calcium hexafluoroplumbate (space group Fm-3m), at p = 2 GPa / r2SCAN / atomic volume 19.4 A^3/atom
face-centered tetragonal indium, under uniaxial strain of +1% in the [001] direction / PBEsol+D3(BJ) / atomic volume 24.3 A^3/atom [experiment: unstrained In (I4/mmm): volume 26.14 Å³/atom (diffraction)]
rock salt scandium phosphide / r2SCAN / atomic volume 18.8 A^3/atom [experiment: volume 18.74 Å³/atom (diffraction)]
FrCdCl3 (space group Pm-3m) / HSE06 / atomic volume 29.9 A^3/atom
Y2LuF3Br6 (space group C2/m) / SevenNet-l3i5+D3(BJ) (machine-learned potential) / atomic volume 27.7 A^3/atom
Mg3RhCu2 (space group P4/mmm) / optPBE-vdW / atomic volume 15.6 A^3/atom
gallium antimonide (space group R-3m), under uniaxial strain of -2% in the [0001] direction / PET-MAD-S 1.6 (machine-learned potential) / atomic volume 28.7 A^3/atom
SiGe (space group P4322), -1.2% uniaxial strain along [001] / PBEsol / atomic volume 21.2 A^3/atom
Ba2AlSi3 (space group Imm2) / PBEsol / atomic volume 25.1 A^3/atom
LaPt3Cu2 (space group P6/mmm) / r2SCAN / atomic volume 17.3 A^3/atom
MgCdZnO3 (space group P-3m1) / MACE-MPA-0 (machine-learned potential) / atomic volume 11.1 A^3/atom
Pt5Au (space group P4/mmm), at 15 GPa / HSE06 / atomic volume 14.7 A^3/atom
TaWSi2C4 (space group P3m1) / PBEsol / atomic volume 11.7 A^3/atom
MgZrNi4 (space group F-43m) / AM05 / atomic volume 13.0 A^3/atom
Mg2TiTaN4 (space group P2/m) / PBEsol / atomic volume 10.0 A^3/atom
Sc4NiCu3 (space group P4/mmm) / LDA / atomic volume 15.4 A^3/atom
hexagonal WSi2 (space group P6222), +1% biaxial strain in the (10-10) plane / PET-MAD-S 1.6+D3(BJ) (machine-learned potential) / atomic volume 13.3 A^3/atom [experiment: unstrained WSi2 (I4/mmm): volume 13.48 Å³/atom (diffraction)]
CaSnSSe (space group Pmm2) / PET-MAD-S 1.6 (machine-learned potential) / atomic volume 25.8 A^3/atom
monoclinic NiTi, under uniaxial strain of -2% in the [100] direction / HSE06 / atomic volume 13.3 A^3/atom [experiment: unstrained NiTi (P21/m): volume 13.68 Å³/atom (diffraction)]
Rb2SeBr4 (space group I4/mmm), (110)-plane biaxial strain: +1% / SG4 / atomic volume 39.2 A^3/atom
MoSbBi (space group I4/mmm), at p = 2 GPa / rVV10 / atomic volume 25.5 A^3/atom
Ni7Al (space group I4/mmm), (100)-plane biaxial strain: -0.75% / r2SCAN / atomic volume 10.7 A^3/atom
SrCaIn2Sn8 (space group C2/m) / LDA / atomic volume 27.0 A^3/atom
ThCr2Si2-type SrCo2Si2 (space group I4/mmm) / HSE12 / atomic volume 16.2 A^3/atom
CaCo2Si2 (space group I4/mmm) / HSEsol / atomic volume 14.3 A^3/atom
In3GaSe2S2 (space group R3m), -1% biaxial strain in the (0001) plane / r2SCAN+D3(BJ) / atomic volume 26.3 A^3/atom
wolframite nickel tungstate, (100)-plane biaxial strain: +1.5% / SevenNet-l3i5 (machine-learned potential) (remark: not the ground state) / atomic volume 11.4 A^3/atom [experiment: unstrained NiWO4 (P2/c): volume 10.65 Å³/atom (diffraction)]
CoNiB2 (space group Amm2), at p = 8 GPa / r2SCAN / atomic volume 7.6 A^3/atom
Ti3C2N (space group P-3m1), +1.6% uniaxial strain along [1-100] / SevenNet-l3i5 (machine-learned potential) / atomic volume 10.1 A^3/atom
Ca2InSbO6 (space group C2/m), (100)-plane biaxial strain: +1.6% / MACE-MPA-0 (machine-learned potential) / atomic volume 13.4 A^3/atom
In2ZnSiN4 (space group Pm) / PBEsol / atomic volume 13.0 A^3/atom
Cu2HgIn2S5 (space group Cm) / PBEsol+D3 / atomic volume 21.3 A^3/atom